Calculated properties

compound  space group  case  method  remark  result  observed
Bi4MoWO12  Cm  -  LDA  doubtful  reciprocal of the direction-averaged inverse hole effective mass 2.071 m_0  -
Br4 Cl2 Mn1 Tl2  I4/mmm, tetragonal  (101) surface, t_film = 22.8 Å  r2SCAN  -  EA 6.1 eV  -
Ag1 Au2 Cu1 Ni4 Pb8  C2/m, monoclinic  -  PBEsol  -  DOS near E_F (about ±0.4 eV) 0.553 states/eV per atom; maximum zone-centre phonon frequency ω_max of the modelled cell 205.5 cm⁻¹; excess enthalpy over a mechanical mixture of P2/m Ni₂AuAgPb₄ and P2/m Ni₂AuCuPb₄ 2.005 meV per atom  -
CeCu2Si2  I4/mmm  neutral Cu-on-Ce antisite, 25-atom cell, from the pure elements  r2SCAN  -  E_form 4.2 eV  -
MoSi3C4  Pmm2  neutral Si vacancy (site 2 of 2), 32-atom cell  r2SCAN  -  average nearest-neighbor outward relaxation at the defect site 0.210 Å; maximum displacement of a host atom from its unrelaxed position 0.284 Å  -
VSb3Rh12  Im-3m  -  PBEsol  -  V/N 15 A^3/atom  -
1T-platinum(IV) selenide  -  germanium substitutional on platinum, 1 of 9 replaced  r2SCAN+D3(BJ)  -  DOS near E_F (about ±0.4 eV) 0.135 states/eV per atom  -
K2Ni4Te3Se  Amm2  -  SevenNet-0 (machine-learned potential)  -  ΔH_f -0.5 eV per atom  -
ordered Ga₀.₅Al₂.₅N₂P  Cm, monoclinic  neutral vacant aluminum site (site 3 of 5), 24-atom cell, μ_i = μ_i(pure element)  MACE-MPA-0 (machine-learned potential)  -  E_form 3.8 eV  -
h-yttrium indate  -  lithium substitutional on indium, 1 of 6 replaced  r2SCAN  -  energy of substitution 3.8 eV  -
chalcopyrite zinc germanium diphosphide  -  -  LDA  -  theoretical largest spacing between adjacent energy levels near the Fermi level 1.090 eV; theoretical energy separation between the highest filled and lowest empty states 1.090 eV  band gap 2.2 eV (chalcopyrite, 0 K, direct)
Ge1 Si1 Ta1  P3₁12, trigonal  -  r2SCAN  -  D_calc 10.25 g cm⁻³; average nearest-neighbor distance ⟨d_NN⟩ 2.612 Å; cell length a 4.875 Å; unit cell dimension c 6.649 Å; average distance from Si to its 14 nearest neighbors 2.896 Å; average distance from Ge to its 14 nearest neighbors 2.897 Å  -
Ag2 Au4 Cd3  C2/m, monoclinic  -  HSE06  -  DOS near E_F (about ±0.4 eV) 0.246 states/eV per atom  -
Mo3 S5 Se3 V1  P3m1, trigonal  -  LDA  -  DOS near E_F (about ±0.4 eV) 0.182 states/eV per atom; spin polarization P close to the Fermi level -9.75 %; maximum site-projected spin moment 0.734 Bohr magnetons  -
Br2 Cl4 Cs2 Sn1  I4/mmm, tetragonal  -  GW (G0W0 from r2SCAN)  doubtful  theoretical largest spacing between adjacent energy levels near the Fermi level 4.689 eV  -
ordered Hf₀.₅Zr₀.₅CoNiZn  P-4m2, tetragonal  -  HSE06  doubtful: it includes the strain energy of another functional's geometry  excess enthalpy over a mechanical mixture of F-43m ZrCoNiZn and F-43m HfCoNiZn 0.265 meV per atom  -
ZrPd2Si2  Cmc21  (010) surface, 11.2 Å film  rev-vdW-DF2  doubtful: it includes the strain energy of another functional's geometry  surface formation energy 2.1 J/m2  -
Cu1 Pd2 Pt3  P-3m1, trigonal  (10-10) surface, t_film = 9.4 Å  LDA  -  DOS near E_F (about ±0.2 eV) 1.594 states/eV per atom  -
Al1 Cr5 V6  C2/m, monoclinic  titanium substitutional on vanadium (next to 1 Al, 7 Cr and 6 V), 1 of 12 replaced  HSE06  doubtful: the cells may differ in a second way, such as a distortion that only some of them made, so their differences needn't come from the stated change  DOS near E_F (about ±0.4 eV) 0.537 states/eV per atom  -
nickel monoboride  Cmcm, orthorhombic  -  MACE-MPA-0 (machine-learned potential)  -  V/N 8 A^3/atom  volume 8.02 Å³/atom (diffraction)
Cr1 Fr1 Se2  R-3m, rhombohedral  -  LAK  -  magnetization M 0.8 Bohr magnetons per atom  -
Mo1 Ni2  P6/mmm, hexagonal  -  PET-OMat-S (machine-learned potential)  -  lowest Γ-point phonon frequency excluding acoustic modes (imaginary reported as negative) 70.00 cm⁻¹  -
Co7Pt6  R-3m  (10-11) surface, 4.0 Å film  PBEsol  -  work function φ 5.2 eV  -
B2 La2 N3 Ni2 Y1  I4/mmm, tetragonal  (100) surface, t_film = 3.6 Å  HSE06  -  work function φ 2.6 eV  -
Bi1 Ge1 Pt2  Pbcm, orthorhombic  -  v2-sregTM  -  DOS near E_F (about ±0.4 eV) 0.451 states/eV per atom  -
Cl2 Hf1 S2  -  tellurium substitutional on chlorine in a sheet, 1 of 12 replaced  HSE06  -  energy of substitution 2.7 eV  -
InGaS3  Cc  -  r2SCAN  -  average electron effective mass 0.26 m_0  -
Si2Te3  -  sheet  LDA  -  work function φ 4.9 eV  -
ordered Cd₀.₇₅Zn₀.₂₅S₀.₂₅Te₀.₇₅  Amm2, orthorhombic  -  r2SCAN  -  ΔH_f -0.6 eV per atom  -
C6 Ca1  P6₃/mmc, hexagonal  boron substitutional on carbon, 8.33% B-doped  rVV10  -  DOS near E_F (about ±0.4 eV) 0.208 states/eV per atom  -
Pd4Cu5  Immm  -  HSE06  -  DOS near E_F (about ±0.4 eV) 0.283 states/eV per atom  -
Al1 Ba3 O1  Pm-3m, cubic  -  HSE06  -  bulk modulus B 34 GPa  -